Formula, Space group, Case, Theory, Remark, Result, experiment
Fr2PdAs, Amm2, -, DFT (r2SCAN), -, DOS near EF (about ±0.4 eV) 0.557 states/eV per atom, -
Ti5Ge3, "P63/mcm, #193", "Sr_Ti (15-fold site), 1 in 20", HSEsol, -, DOS near EF (about ±0.4 eV) 0.421 states/eV per atom, -
PdRh5Se8, "F222, #22", "I_Se (next to 1 Pd and 3 Rh), 1 in 16", DFT (r2SCAN), -, DOS near EF (about ±0.4 eV) 0.523 states/eV per atom, -
Ni4SrSbAs2, "P4/mmm, #123", "H_i^{0}, 32-atom cell", DFT (PBEsol), -, DOS near EF (about ±0.4 eV) 0.644 states/eV per atom, -
VAg2BaSe3S, "P1, #1", -, DFT (r2SCAN), -, DOS near EF (about ±0.4 eV) 0.217 states/eV per atom; spin polarisation of the electronic states near the Fermi level 82.63 %; maximum atom-resolved spin moment 1.169 Bohr magnetons, -
hexagonal Pd2Ge, "P-62m, #189", "Bi_Ge (site 1 of 2), 16.7% Bi", SCAN, -, DOS near EF (about ±0.4 eV) 0.194 states/eV per atom, -
D019 Fe3Ge, "P63/mmc, #194", -, hybrid DFT (HSE06), "doubtful: the cells may be in different spin or electronic states, so their differences needn't come from the stated change", DOS near EF (about ±0.4 eV) 0.337 states/eV per atom; spin polarisation of the electronic states near the Fermi level -33.60 %; maximum atom-resolved spin moment 3.105 Bohr magnetons, "ordered moment 2 μB (hexagonal kagome, Mn3Sn type, for Fe)"
Sc3Si5, "P31m, #157", "Sc_i^{0}, 24-atom cell", TM, "doubtful: the average over energy may be far from the value at the Fermi level itself, and can even change the other way", DOS near EF (about ±0.4 eV) 0.428 states/eV per atom, -
PdCoTi4, "P4/mmm, #123", "V_Ti^{0} (13-fold site), 24-atom cell", DFT (r2SCAN), -, DOS near EF (about ±0.4 eV) 0.787 states/eV per atom; spin polarisation of the electronic states near the Fermi level 0.19 %; net magnetic moment of the simulation cell (spin only) 6.052 Bohr magnetons; maximum atom-resolved spin moment 1.225 Bohr magnetons, -
Y2Co2Zn, P4/mbm, "Al substituting for Zn, 1 in 6", r2SCAN+rVV10, -, DOS near EF (about ±0.4 eV) 0.818 states/eV per atom; spin polarisation of the electronic states near the Fermi level -34.06 %; net magnetic moment of the simulation cell (spin only) 12.17 Bohr magnetons; maximum atom-resolved spin moment 1.515 Bohr magnetons, -
Al5CuNi6, "C2/m, #12", "Ga_Ni (next to 7 Al, 1 Cu and 6 Ni), 1 in 12", HSEsol+SOC, -, DOS near EF (about ±0.4 eV) 0.284 states/eV per atom, -
Ga6N3P2As, "Pm, #6", "Zn_Ga (site 4 of 6), 1 in 12", DFT (r2SCAN), -, DOS near EF (about ±0.4 eV) 0.073 states/eV per atom, -
HfMg14Ca, "P4/mmm, #123", -, hybrid DFT (HSE06), -, DOS near EF (about ±0.4 eV) 0.468 states/eV per atom, -
SnIn4Se8, "R3m, #160", "Br_Se (next to 3 In), 1 in 16", DFT (PBEsol), -, DOS near EF (about ±0.4 eV) 0.131 states/eV per atom, -
CrTi3C4, "R-3m, #166", "Ta_Ti (site 2 of 2), 1 in 12", DFT (r2SCAN), doubtful, DOS near EF (about ±0.4 eV) 0.332 states/eV per atom; spin polarisation of the electronic states near the Fermi level 50.60 %; net magnetic moment of the simulation cell (spin only) 7.007 Bohr magnetons; maximum atom-resolved spin moment 1.892 Bohr magnetons, -
ZrVCN, "R-3m, #166", "Mn_V, 1 in 8", AM05, -, DOS near EF (about ±0.4 eV) 0.430 states/eV per atom; spin polarisation of the electronic states near the Fermi level -1.81 %; net magnetic moment of the simulation cell (spin only) 0.426 Bohr magnetons; maximum atom-resolved spin moment 0.344 Bohr magnetons, -
Bi2MoTi5, "I4/mmm, #139", -, AM05, -, DOS near EF (about ±0.4 eV) 0.932 states/eV per atom, -
MAX-phase niobium gallium carbide, -, "Au_Nb, 25% Au", hybrid DFT (HSE06), -, DOS near EF (about ±0.4 eV) 0.347 states/eV per atom, -
C54 TiSi2, Fddd, -, r2SCAN+SOC, -, DOS near EF (about ±0.4 eV) 0.347 states/eV per atom, -
Ta3ZrC4, "I4/mmm, #139", "Zr_Ta^{0} (site 2 of 2), 40-atom cell", HISS, -, DOS near EF (about ±0.4 eV) 0.226 states/eV per atom, -
Nb2Ti5HfN8, "I4/mmm, #139", -, r2SCAN+SOC, -, DOS near EF (about ±0.4 eV) 0.446 states/eV per atom, -
AlCo2Si2, "P-3m1, #164", "As_Al, 1 in 6", SOGGA, -, DOS near EF (about ±0.4 eV) 0.275 states/eV per atom, -
Fe3Pd5, Cmmm, "neutral Fe vacancy (next to 2 Fe and 10 Pd), 32-atom cell", r2SCAN+rVV10, -, DOS near EF (about ±0.4 eV) 0.670 states/eV per atom; spin polarisation of the electronic states near the Fermi level -58.73 %; net magnetic moment of the simulation cell (spin only) 43.3 Bohr magnetons; maximum atom-resolved spin moment 3.479 Bohr magnetons, -
Zr2CuAs4, P-4m2, "neutral Zr-on-Cu antisite, 28-atom cell", DFT (r2SCAN), -, DOS near EF (about ±0.4 eV) 0.298 states/eV per atom, -